DFT (r2SCAN) gives a (1 1 0)-oriented surface of LaBi₂ [Cmce, no. 64] (6.9-Å-thick slab) (remark: doubtful: it includes the strain energy of another functional's geometry) a surface energy of 0.60 J/m2.
DFT (r2SCAN) gives a (0 0 1)-oriented surface of Cu₂MnSn [Cmcm, no. 63] (4.3-Å-thick slab) (remark: doubtful: it includes the strain energy of another functional's geometry) a surface energy of 0.87 J/m2.
DFT (PBE) predicts that a (1 0 0)-oriented surface of rutile CrO₂ [P4₂/mnm, no. 136] (8.9-Å-thick slab) has a mean distance to the nearest neighbour of 1.841 Å, a distance between the film's outermost nuclei of 8.508 Å and a shortest distance between two atoms of 1.776 Å.
DFT (PBEsol) gives a neutral germanium-site vacancy (site 3 of 5) in ordered Ge₀.₆₂₅Si₀.₃₇₅ [P3m1, no. 156] (calculated in a cell of 32 atoms) a mean outward shift of the defect site's first shell of neighbours of -0.303 Å and a largest shift of a host atom of 0.379 Å.
DFT (r2SCAN) predicts that a (101̄0)-oriented surface of ThRh₂ [P6₃/mmc, no. 194] (12.1-Å-thick slab) has a surface energy of 1.63 J/m2.
MS2 predicts that a (0 0 1)-oriented surface of B1 ZnO (10.7-Å-thick slab) (remark: doubtful: it includes the strain energy of another functional's geometry) has a surface energy of 0.77 J/m2.
TPSS predicts that an antimony-on-silicon substitution (3-fold site) in Si₂CGe [R3m, no. 160] (dopant: Sb, 7.14%) has a density of states within about 0.4 eV of the Fermi level of 0.148 states/eV per atom.
DFT (PBEsol) gives SrNi₂Ge₂ [I4/mmm, no. 139] a lattice constant a of 4.132 Å, a lattice constant c of 10.16 Å, a density of 6.705 g/cm³, a mean distance to the nearest neighbour of 2.530 Å and a shortest distance between two atoms of 2.351 Å. Experimentally, SrNi2Ge2 (I4/mmm) has a = 4.17, c = 10.25 Å.
DFT (PBE) gives the (100) surface of Al2B3N5 [C2] (12.5 Å film) a theoretical smallest direct gap of 3.620 eV.
hybrid DFT (HSE06) gives a neutral Ag vacancy (site 2 of 3) in Li3Ag3Cl5Br [P3m1] (36-atom cell) a theoretical widest gap near the Fermi level of 2.878 eV, a theoretical gap between filled and empty levels of 0.000 eV, a net spin moment of the cell of 1 μB and a largest spin moment on one atom of 0.080 μB.
PBE+D3(BJ) gives InGaSSe [P3m1] a lattice constant a of 3.816 Å and a lattice constant c of 32.22 Å.
r2SCAN+D3(BJ) predicts that InGa3As2Sb2 [P3m1] (remark: doubtful: it includes the strain energy of another functional's geometry) has a formation energy of -0.23 eV/atom.
HSEsol predicts that a 2D sheet of scacchite (MnCl₂) [R3̄m, no. 166] (1-layer slab) (remark: not the ground state) has an ionization potential of 7.77 eV.
DFT (PBE) gives a (112̄0)-oriented surface of ordered Cs₀.₅Rb₀.₅H [R3̄m, no. 166] (11.0-Å-thick slab) a theoretical smallest direct gap of 2.130 eV.
DFT (PBEsol) gives a tin-on-aluminum substitution in Ga₂AlAsSb₂ [Imm2, no. 44] (1/5 substitution) a lattice constant a of 4.285 Å, a lattice constant b of 12.73 Å, a lattice constant c of 5.990 Å, a mean distance from the doped site to its 4 nearest neighbours of 2.772 Å and a change in volume per atom of 2.112 %.
PBE+D3(BJ) gives a chlorine-on-selenium substitution (next to 3 W) in NbWSe₄ [P6̄m2, no. 187] (dopant: Cl, 25%) a lattice constant a of 3.315 Å, a lattice constant c of 12.57 Å, a mean distance from the doped site to its 3 nearest neighbours of 2.571 Å and a change in volume per atom of -2.643 %.